DFT results

| Formula | Symmetry | System | Functional | Computed energy gap including spin-orbit interaction [eV] | measured |
|---|---|---|---|---|---|
| rhombohedral SrHgO₂ | R3̄m, #166 | temperature: 300, bands: hse06, carriers: holes, doping: 19 | derived from HSE06 and from r²SCAN's bands fitted to HSE06's (with spin-orbit coupling) | 3.98 | - |
| Mg3SbN | Pm-3m | gap: HSE06, wavelength: 589, thickness: 500 | HSE06, changed by as much as spin-orbit coupling changes PBE's | 1.27 | Mg3SbN (Pm-3m): smallest direct gap = 1.3 eV (film, 295 K, optical absorption onset) |
| tetragonal BaPb₃Ti₄O₁₂ | I4mm, #107 | temperature: 300, bands: hse06, carriers: holes, doping: 19 | derived from HSE06 and from r²SCAN's bands fitted to HSE06's (with spin-orbit coupling) | 3.18 | - |
| CuBe2BS4 | Pc | temperature: 300, carriers: holes, doping: 19 | r²SCAN's bands with HSE06's correction to the gap (with spin-orbit coupling) | 3.37 | - |